Simulation summary

According to LDA, CFN in No. 107 has a volume per atom of 14 Å^3/atom. At the MS2 level, NbCo3Ge2 in No. 194 shows a density of electronic states g(E) within roughly 0.4 eV on either side of the Fermi level of 0.502 states/eV per atom, a spin polarisation of the electronic states near the Fermi level of 51.31 % and a largest atomic spin magnetic moment of 0.690 μ_B. According to LDA+U, LiNbO3-type TiMnO3 (under an applied pressure of 10 GPa) has a largest atomic spin magnetic moment of 4.014 μ_B. As measured, TiMnO3 (R3c) at ambient pressure has an ordered moment of 3.9 μB (for Mn, at 2 K, by neutron diffraction). According to SevenNet-l3i5 (machine-learned potential), LaNi2Ga in No. 194 has a compression modulus of 88 GPa. According to r2SCAN-L, L12 FePd3 (under an applied pressure of 7.5 GPa) has a net magnetic moment μ of 1.1 μB/atom. Experimentally, FePd3 (Cu3Au type, Pm-3m) at ambient pressure has a saturation moment per atom of 1.06 μB (300 K). According to HSE06, SrCaMg4Al4N8 in P1 (+2.25% biaxial strain in the (001) plane) has a longest Sr–X distance (X = first-shell neighbor) of 2.937 Å and an out-of-plane strain normal to (001) of -1.253 %. According to r2SCAN, MoB (molybdenum monoboride) in No. 141 (under an applied pressure of 6 GPa) has a density of electronic states g(E) within roughly 0.2 eV on either side of the Fermi level of 0.304 states/eV per atom. According to MACE-MPA-0 (machine-learned potential), Mn3Fe2Ni2 in No. 44 (under an applied pressure of 5 GPa) has a volume per atom of 11 Å^3/atom. According to r2SCAN+D3(BJ), C4H20Cl6Ir2O6 in P-1 (+1.6% biaxial strain in the (001) plane) has a unit-cell parameter a of 7.213 Å, a length of lattice vector b of 7.501 Å, a c of 8.432 Å, a volumetric mass density of 2.989 g/cm3, an average nearest-neighbor distance of 1.289 Å and a smallest first-neighbour distance of hydrogen of 0.978 Å. Experimentally, C4H20Cl6Ir2O6 (P-1) has a = 7.144, b = 7.488, c = 8.636 Å (single crystal, 100 K, single-crystal X-ray diffraction, on the paper's own axes). According to r2SCAN, EuCuSF in P4/nmm (-1% uniaxial strain along [001]) has a net magnetic moment μ of 1.8 μB/atom. According to HSE06, PbGeTeO6 in P312 has a calculated Eg of 3.6 eV. At the PBEsol level, BaBiS3 in No. 221 (remark: without LO-TO splitting) shows a top zone-centre optical mode of 277 cm^-1. According to r2SCAN, WRu5 in No. 189 (same cell size and shape as WAu5) has a density of electronic states g(E) within roughly 0.2 eV on either side of the Fermi level of 1.070 states/eV per atom. At the HSE06 level, BeCd5S2Te4 in No. 156 shows a calculated min. direct gap of 1.067 eV and a direction-averaged hole mass mh (harmonic mean) of 0.309 m₀. According to r2SCAN, TiFeIrZn in No. 216 (↑↑ spin arrangement) has a density of electronic states g(E) within roughly 0.4 eV on either side of the Fermi level of 0.880 states/eV per atom, a spin polarisation of the electronic states near the Fermi level of -49.18 % and a largest atomic spin magnetic moment of 2.552 μ_B. At the r2SCAN level, Hf2VPb in No. 123 (remark: doubtful: two programs disagree under PBEsol) shows a refractive index at 589 nm of 3.202 and an imaginary refractive index (589 nm) of 2.588. According to PET-OMat-S (machine-learned potential), HgZn4SSe4 in No. 119 has a compression modulus of 55 GPa. According to HSE06, BaSr2MgSb2O in No. 107 (remark: doubtful: it includes the strain energy of another functional's geometry) has an enthalpy of formation of -1.4 eV atom⁻¹. According to MACE-MPA-0 (machine-learned potential), La2Pt3Zn3 in No. 38 (remark: without LO-TO splitting) has a top zone-centre optical mode of 156 cm^-1. According to MACE-MPA-0 (machine-learned potential), Ta4Mo3 in C2/m has a volume per atom of 17 Å^3/atom. According to RPA@r2SCAN, LiVPtZn in No. 216 has an enthalpy of formation of -0.4 eV atom⁻¹. At the r2SCAN level, CaCoS2O8 in No. 12 (uniaxially strained by -0.5% along [100]) shows a volume per atom of 12 Å^3/atom. According to PBEsol, Rh5Fe in No. 123 has an enthalpy of formation of 0.0 eV atom⁻¹. At the PET-OMAD-S (machine-learned potential) level, Cd2Zn8Se3STe6 in Pm shows a volume per atom of 26 Å^3/atom. According to BLYP, CaPb2O5 in C2/c has a calculated min. direct gap of 0.554 eV. At the DSH level, Au2I4BrCl in No. 6 shows a calculated Eg of 1.9 eV. At the r2SCAN level, MgCuGaTe3 in Cm (on the lattice of MgCuInTe3) shows an elastic Debye temperature θD of 214.2 K. According to AM05, FeGe2 (iron digermanide) in No. 123 (ferromagnetic (100) planes stacked antiferromagnetically) (remark: doubtful: it includes the strain energy of another functional's geometry) has an energy relative to the ferromagnetically initialized state of 0.64 meV per Fe atom. At the PBEsol level, Cu4Hf2Se5S in No. 6 shows a photon energy at which the absorption coefficient reaches 10 μm⁻¹ of 1.596 eV, a reflectance at 589 nm of 40.78 %, a refractive index at 589 nm of 3.961, an imaginary refractive index (589 nm) of 1.464, a refractive index at 193 nm of 1.972 and an imaginary refractive index (193 nm) of 1.754. According to r2SCAN+D3(BJ), Sr2SnI6 in R-3m has a direction-averaged hole mass mh (harmonic mean) of 1.919 m₀. At the HSE06+D3 level, CAsF5N2OSe2 in No. 14 (same cell size and shape as CAsF5N2OS2) (remark: doubtful) shows a direction-averaged hole mass mh (harmonic mean) of 8.665 m₀. At the PBEsol level, Ti3PtO in No. 221 shows a volume per atom of 13 Å^3/atom.